Computed values

Crystal  Space group  System  lab value  Theory  Remark  Cell volume per atom [A^3/atom]
CuFeCl4  Cmmm  -  -  AM05  doubtful: it relaxed to a cell whose proportions differ from the given one's by over 8%  22
monoclinic MgCdZn2Te4  Cm  +1.5% isotropic strain within the (001) plane  -  DFT-PBE  -  33
BaSrZr2O6  Amm2  +2.4% uniaxial strain along [001]  -  rigid-ion Morse (force field)  doubtful  15
orthorhombic SnSi2Ge3  Imm2  -2.4% isotropic strain within the (001) plane  -  DFT-PBE  -  24
orthorhombic BaSrZrTiO6  Pmm2  +1.5% isotropic strain within the (001) plane  -  MACE-MPA-0 (machine-learned potential)  -  14
cubic Hf4C3N  Pm-3m  -  -  DFT-PBEsol  -  12
orthorhombic AgAl  Cmmm  at p = 2.5 GPa  AgAl (R-3m) at ambient pressure: volume = 17.18 Å³/atom (diffraction)  DFT-r2SCAN  -  16
tetragonal SnHfO2S  P4/mmm  -  -  DFT-r2SCAN  -  17
tetragonal ordered Hf0.5Zr0.5O2  P-4m2  -1% isotropic strain within the (001) plane  -  WC  -  11
orthorhombic Na4Pd3AuPb4  C222  -  -  DFT-PBEsol  -  22
orthorhombic NdOBr  Cmme  uniaxially strained by +0.75% along [100]  unstrained NdOBr (P4/nmm): volume = 20.49 Å³/atom (diffraction)  DFT-PBEsol  -  20
trigonal ordered MoS0.5Se1.5  P3m1  +2% isotropic strain within the (0001) plane  -  PET-OMAD-S+D3(BJ) (machine-learned potential)  -  19
rhombohedral BiSbS3  R3m  uniaxially strained by -3% along [1-100]  -  MACE-MPA-0+D3(BJ) (machine-learned potential)  -  25
rhombohedral KGdSeTe  R3m  +2.25% isotropic strain within the (0001) plane  -  MACE-MPA-0+D3(BJ) (machine-learned potential)  -  33
NbVN2  P3m1  +0.5% biaxial strain in the (0001) plane  -  PET-OMAD-S (machine-learned potential)  -  10
trigonal Ga2AlAs3  P3m1  -  -  PBE+D4  -  23
trigonal Ca2AsCl  P3m1  +1.5% isotropic strain within the (0001) plane  -  DFT-PBEsol  -  30
orthorhombic BaSrNbTiO6  Pmmm  -  -  DFT-PBEsol  -  13
cubic K2AgGaH6  Fm-3m  -  -  DFT-PBEsol  -  12
Al2NP  P3m1  -  -  DFT-r2SCAN  -  15
orthorhombic ordered Sn0.5Ge0.5O2  Cmmm  -  -  DFT (LDA)  -  11
monoclinic InGa2AlSb4  Cm  -  -  DFT-PBE  -  32
tetragonal HfNb2N3  I4/mmm  +1.5% isotropic strain within the (110) plane  -  DFT-r2SCAN  -  11
tetragonal HfSe2  P4_2/nmc  at p = 1 GPa  -  DFT-PBE  -  24
tetragonal VW4Si10  I4/mmm  at p = 4 GPa  -  DFT-PBE  -  13
monoclinic GaGeSiO6  P2  -0.75% isotropic strain within the (010) plane  -  DFT (LDA)  -  16
K2LiSb  Cmcm  -  -  PBE+U  -  36
orthorhombic In2B2N3P  Pmm2  -  -  rev-vdW-DF2  -  15
cubic Co3NiSi8  Pm-3m  -1.5% isotropic strain within the (110) plane  -  PET-OMAD-S (machine-learned potential)  -  12
Na3AgS2  Ibam  +1% biaxial strain in the (001) plane  unstrained Na3AgS2 (Ibam): volume = 23.06 Å³/atom (diffraction)  DFT-PBEsol  -  23
tetragonal CuAl2  I4/mmm  -  CuAl2 (I4/mcm): volume = 14.96 Å³/atom (diffraction)  DFT-PBE  -  15
tetragonal Ti3VO8  P-4m2  -  -  PET-OMat-S (machine-learned potential)  -  12